| compound | space group | theory | volume [Å³ per atom] | measured |
|---|---|---|---|---|
| MnNiRuSi | F-43m | r2SCAN | 12.3 | - |
| Ho-Au compound HoAu₃ | C2/m, monoclinic | r2SCAN | 19.5 | HoAu3 (Pmmn): volume 19.13 Å³/atom (diffraction) |
| Rh-Nb-Ga compound Rh₂NbGa | Fm3̄m, cubic | r2SCAN | 14.9 | - |
| palladium diarsenide (PdAs₂) | Pnnm, orthorhombic | r2SCAN | 18.8 | PdAs2 (Pa-3): volume 17.87 Å³/atom (diffraction) |
| CaNiC₂ (calcium nickel carbide) | Amm2, orthorhombic | PBE | 12.7 | - |
| Y3Al2 | P42/mnm | r2SCAN | 26.1 | - |
| Cs₂MoF₆ (cesium molybdenum fluoride) | P3̄m1, trigonal | r²SCAN+U | 19.0 | - |
| RbLuO2 | R-3m | r²SCAN+rVV10 | 16.1 | volume 15.98 Å³/atom (diffraction) |
| BaIr₂B₂ (barium iridium boride) | Fddd, orthorhombic | PBE | 16.3 | - |
| Li₃MnPS | I2₁2₁2₁, orthorhombic | r2SCAN | 16.2 | - |
| Fe₂RuSi₂ (iron ruthenium silicide) | C2/m, monoclinic | PBE | 11.6 | - |
| MgHfN₂ (magnesium hafnium nitride) | I4₁/amd, tetragonal | r2SCAN | 11.2 | - |
| CsNb₂O₄F₃ | Fmm2, orthorhombic | r²SCAN+rVV10 | 13.9 | - |
| Sc₂BrCl₂ | C2/m, monoclinic | r2SCAN | 26.0 | - |
| Li2Al2SiTe6 | Cc | r²SCANh | 31.3 | - |
| BaTi₂Rh₄Ge₂ (barium titanium rhodium germanide) | P4/mmm, tetragonal | r2SCAN | 18.0 | - |